Compound & Space group & Case & Functional & Remark & Result & lab value \\
\hline
Si3N2O3 & Cmcm, orthorhombic & - & r²SCAN & doubtful: it relaxed to a cell whose proportions differ from the given one's by over 8% & bulk modulus 224 GPa & - \\
MgIr3 & Imm2, orthorhombic & biaxially strained by -0.75% in the (001) plane & r²SCAN & - & atomic volume 14 Å3/atom & - \\
W4CuAl3 & P3m1, trigonal & - & PBEsol & - & atomic volume 15 Å3/atom & - \\
ZrPd2Cu & I4/mmm, tetragonal & - & MACE-MPA-0 (machine-learned potential) & - & bulk modulus 160 GPa & - \\
NaLi2BrI2 & I4/mmm & at 3 GPa & r²SCAN & - & lowest q = 0 optical phonon frequency ν_opt (minus sign if imaginary) 50.82 1/cm; mean electronic dielectric constant ε_∞ 3.634; directionally averaged long-wavelength refractive index 1.906; optical birefringence (extraordinary minus ordinary) -0.022 & - \\
1T-ZrS2 & P-3m1 & - & PET-OMAD-S+D3(BJ) (machine-learned potential) & - & atomic volume 20 Å3/atom & - \\
BSeCl & Amm2, orthorhombic & +1% strain applied along the [010] axis & r²SCAN+D3(BJ) & - & lowest q = 0 optical phonon frequency ν_opt (minus sign if imaginary) 63.34 1/cm & - \\
TiNbSe4 & P2/m, monoclinic & biaxially strained by -1% in the (001) plane & GFN1-xTB (tight binding) & doubtful: it relaxed to a cell whose proportions differ from the given one's by over 8%; without LO-TO splitting & maximum zone-center phonon frequency (no LO-TO splitting) 297 1/cm & - \\
In5Cu & P-3m1, trigonal & - & PBEsol & - & lowest q = 0 optical phonon frequency ν_opt (minus sign if imaginary) 17.90 1/cm & - \\
gallium oxide & R3m, rhombohedral & - & GW (G0W0@PBE) & - & calculated band-gap energy 3.5 eV & Ga2O3 (C2/m): band gap = 4.9 eV (bulk) \\
Cd3Hg2Te5 & R3m, rhombohedral & - & PET-MAD-S 1.6 (machine-learned potential) & - & E_form -0.4 eV atom⁻¹ & - \\
MnRuNiAl & F-43m, cubic & +0.75% strain applied along the [001] axis & r²SCAN+rVV10 & - & density of states within about 0.2 eV of the Fermi energy 0.403 states/eV per atom; average Fermi velocity 1.887 10⁵ m/s; spin polarization P close to the Fermi level 78.25 %; largest local magnetic moment (spin contribution) 3.467 μ_B; strain energy 0.439 meV per atom; uniaxial normal stress (compression negative) 1.446 GPa & - \\
monoclinic lanthanum niobate & - & biaxially strained by -2.4% in the (001) plane & r²SCAN & without LO-TO splitting & maximum zone-center phonon frequency (no LO-TO splitting) 803 1/cm & LaNbO4 (C2/c): highest zone-centre phonon = 803 cm⁻¹ (at room temperature, by Raman spectroscopy, on a polycrystal) \\
In2PBi & P3m1, trigonal & - & PBEsol & without LO-TO splitting & maximum zone-center phonon frequency (no LO-TO splitting) 303 1/cm & - \\
RuCuGa & P4/nmm, tetragonal & - & HSE06 & - & atomic volume 13 Å3/atom & - \\
MgZnO2 & R3m & - & PET-MAD-S 1.6 (machine-learned potential) & - & average lattice thermal conductivity at 300 K 43.57 W/mK; in-plane (⊥ c) lattice thermal conductivity at 300 K 49.41 W/mK; c-axis phonon thermal conductivity κ_ph at T = 300 K 31.89 W/mK; κ_l,avg (300 K, no isotope scattering) 47.50 W/mK & - \\
SnSi2Ge4C & Pm & - & r²SCAN & - & highest zone-center phonon frequency of the computed cell 624.0 1/cm; alloy formation enthalpy from the Pm parent compounds SnSi6C and SnGe6C 28.11 meV per atom & - \\
CaPdF6 & Fm-3m, cubic & biaxially strained by +2% in the (111) plane & PET-OMat-S (machine-learned potential) & - & strain energy 1.976 meV per atom; half-trace of the in-plane stress tensor (compression negative) 0.865 GPa & - \\
MgHg3SeTe3 & R3m, rhombohedral & biaxially strained by +0.8% in the (0001) plane & r²SCAN & - & strain energy 0.974 meV per atom; half-trace of the in-plane stress tensor (compression negative) 0.579 GPa & - \\
ScTiNi4 & F-43m, cubic & - & MACE-MPA-0 (machine-learned potential) & - & G_H 67.87 GPa; Hill-averaged Young's modulus 179.6 GPa; elastic stiffness coefficient c11 235.6 GPa; elastic stiffness coefficient c12 136.5 GPa; elastic stiffness coefficient c44 83.78 GPa; Poisson's ratio ν_H in the Hill approximation 0.323 & - \\
TaSbV2O10 & Amm2, orthorhombic & - & DD-PBE0+SOC & - & calculated E_g^dir 3.741 eV & - \\
cubic perovskite strontium germanate & - & at 10 gigapascals & vdW-DF-cx & - & atomic volume 11 Å3/atom & SrGeO3 (C2/c) at ambient pressure: volume = 15.91 Å³/atom (293 K, diffraction) \\
Cs2Ag2SeTe & P4mm & on the lattice of Cs2Na2SeTe & PBEsol & without LO-TO splitting & maximum zone-center phonon frequency (no LO-TO splitting) 102 1/cm & - \\
FeSi-type RuSi & P213 & -3% biaxial strain in the (111) plane & PBE0 & doubtful & calculated E_g^dir 1.334 eV & unstrained RuSi (P213): band gap = 0.31 eV (activated resistivity) \\